Calculated properties

CaYSbS (space group R3m) by LDA -> E_form -1.75 eV atom⁻¹
NiSi (space group Fm-3m) by r2SCAN -> E_form 0.12 eV atom⁻¹; vs observed: NiSi (Pnma): formation enthalpy = -0.447 eV/atom
SrCaSn2O6 (space group Imm2) by r2SCAN -> E_form -2.47 eV atom⁻¹
copper aluminum ditelluride (space group R-3m) by LDA -> E_form -0.16 eV atom⁻¹
HfZrTiS6 (space group P3m1) by LDA (remark: doubtful: it includes the strain energy of another functional's geometry) -> E_form -1.59 eV atom⁻¹
TiCd2Sn (space group P4/mmm) by r2SCAN -> E_form -0.07 eV atom⁻¹
CoFe7 (space group Fm-3m) by PET-OMat-S (machine-learned potential) -> E_form 0.09 eV atom⁻¹
BaCd3Sn2O8 (space group Pm) by PBEsol -> E_form -1.60 eV atom⁻¹
TaIrRhIn (space group I-4m2) by PBEsol -> E_form -0.43 eV atom⁻¹
CdIn2PbO6 (space group R3) by r2SCAN+rVV10 -> E_form -1.53 eV atom⁻¹
HfSn2S3Se3 (space group P3m1) by rVV10 -> E_form -0.75 eV atom⁻¹
AgTlS2 (space group P-4m2) by RPA@r2SCAN -> E_form -0.22 eV atom⁻¹
AgNi2Si (space group I4/mcm) by PBEsol -> E_form -0.16 eV atom⁻¹
Au3AlGa2Se6 (space group C2/m) by rMS-RPBEl -> E_form -0.29 eV atom⁻¹
Ga2BSb3 (space group Imm2) by HSE06 -> E_form 0.03 eV atom⁻¹
KSe8 (space group I-4m2) by LDA (remark: doubtful: it includes the strain energy of another functional's geometry) -> E_form -0.01 eV atom⁻¹